Computed values

formula; space group; system; experiment; functional; remark; result
Zr₁₀Sn₇; P3̄1m, no. 162; -; -; r2SCAN+rVV10; -; magnetic moment per atom 0.00 Bohr magnetons per atom
Ag2Al13; P-3m1; -; -; DFT-r2SCAN; -; cell volume per atom 16.1 A^3/atom
HfZr4C4; C2/m; -; -; DFT-r2SCAN; -; "modulus of rigidity (G) 142 GPa; elastic modulus (E) 339 GPa"
Zr3Ge; P42/n; -; -; r2SCAN+rVV10; -; cell volume per atom 20.9 A^3/atom
Ca₃Pd₃Al; Cmcm, no. 63; -; -; DFT-r2SCAN; -; magnetic moment per atom 0.00 Bohr magnetons per atom
D022 NbPd3; I4/mmm; -; -; DFT-r2SCAN; -; "modulus of rigidity (G) 87 GPa; elastic modulus (E) 229 GPa"
Cd₅Al₂Te₈; I4̄m2, no. 119; -; -; r2SCAN+rVV10; -; ΔE_f -0.52 eV atom⁻¹
Dy5GeSe4; I4/m; -; -; r2SCAN+rVV10; 88% if the elements aren't told apart; Wulff area fraction of the main facet family 53 %
beta-silver gallium oxide; -; -; band gap = 2.1 eV (β); DFT-HSE06; -; "calculated minimum direct energy gap 1.90 eV; volumetric mass density 6.30 g/cc; energy relative to competing phases 43 meV/atom"
pyrite-type palladium diantimonide; -; -; volume = 22.45 Å³/atom (diffraction); r2SCAN+rVV10; -; cell volume per atom 22.9 A^3/atom
LiHoGe; P6̄2m, no. 189; -; -; DFT-r2SCAN; -; "modulus of rigidity (G) 53 GPa; elastic modulus (E) 126 GPa"
wurtzite GaP; P63mc; -; GaP (P63mc): band gap = 2.19 eV (nanostructure, film, 10 K, photoluminescence excitation); DFT-HSE06; -; calculated minimum direct energy gap 2.20 eV
Lu2Sn2O7; Fd-3m; -; -; HSE06 (on a learned potential's structures, which DFT didn't relax again where its forces were small, with any size correction from that potential's own relaxations, and in HSE06's lattice); -; HSE06-calculated migration energy E_m of H_i along the easiest route 0.551 eV
GaAlN₂; Pna2₁, no. 33; -; -; HSE06 with spin-orbit coupling where it matters, over all directions; -; average electron effective mass 0.28 m_e
BiIn₂GaS₆; P2₁/m, no. 11; -; -; DFT-r2SCAN; -; electronic part of the relative permittivity at the r²SCAN level 7.18
Fe₂Co₃Ge; Cmmm, no. 65; -; -; DFT-r2SCAN; -; bulk elastic modulus 196 GPa
Ag₁₆PbMg₇Ge₈O₃₂; I4̄, no. 82; -; -; DFT-r2SCAN; -; calculated VBM–CBM gap 0.79 eV
Na2MgGeO4; Pc; -; -; DFT-r2SCAN; -; cell volume per atom 13.3 A^3/atom
HfCoIn; Cmcm; (010) surface; -; DFT-r2SCAN; -; r²SCAN adsorption energy of F -1.469 eV
Pt₂Te; P6₃/mmc, no. 194; -; -; r2SCAN+rVV10; -; ΔE_f -0.18 eV atom⁻¹
Fe6CoGe; R-3m; -; -; r2SCAN+rVV10; -; "largest local moment 2.91 μ_B; saturation magnetisation μ_0M_s 2.19 T; magnitude of the spin polarisation P at the Fermi energy 37 %; ferromagnetic stabilization energy relative to the lowest competing magnetic order 47 meV per magnetic atom"
YPd₂Bi; Fm3̄m, no. 225; -; -; DFT-r2SCAN; -; magnetic moment per atom 0.00 Bohr magnetons per atom
Mg₃Ir₄Sn; Im3̄m, no. 229; -; -; DFT-r2SCAN; -; "modulus of rigidity (G) 98 GPa; elastic modulus (E) 249 GPa"
Cs₆CdSe₄; P6₃mc, no. 186; -; -; DFT-r2SCAN; -; "volumetric mass density 4.32 g/cc; energy relative to competing phases -21 meV/atom; cohesive energy of the solid 2.67 eV atom⁻¹"
Y₄As₃Se; I4/mmm, no. 139; -; -; r2SCAN+rVV10; -; ΔE_f -1.95 eV atom⁻¹
TiMoN₂; Pmmn, no. 59; (101) facet; -; DFT-r2SCAN; -; work function Φ 3.48 eV
Ga₂GeS; I4̄2d, no. 122; -; -; a calculation of effective masses (r2SCAN on HSE06's structure, without spin-orbit coupling); -; "smallest principal value of the conduction-band effective mass tensor 0.08 m_e; electron effective mass in the heaviest direction 0.09 m_e; DOS effective mass of electrons m_de 0.08 m_e; splitting between the lowest and next conduction bands at the conduction band minimum 0.95 eV; smallest splitting between the lowest and next conduction bands near the conduction band minimum 0.86 eV; magnitude of the exchange splitting of the conduction band edge 0.00 eV"
ScP₅; P2₁/m, no. 11; -; -; the study of doping limits (r2SCAN, against HSE06's band edges); -; n-type doping limit (E_CBM − E_F) -1.03 eV
Na₂SnSe₃; P2₁/c, no. 14; -; -; DFT-r2SCAN; -; bulk elastic modulus 16 GPa
NiPdSi₂; Pmn2₁, no. 31; -; -; DFT-r2SCAN; -; magnetic moment per atom 0.00 Bohr magnetons per atom
K₂CdSnO₄; Pmn2₁, no. 31; -; -; r2SCAN+rVV10; -; magnetic moment per atom 0.00 Bohr magnetons per atom
MgZn2Te3; Cc; interstitial Al; -; the study of a defect (r2SCAN+rVV10, against HSE06's band edges); -; "defect formation energy E_f (E_F at midgap, most favorable chemical potentials) 2.43 eV; interstitial formation energy at mid-gap (elemental reference) 2.43 eV"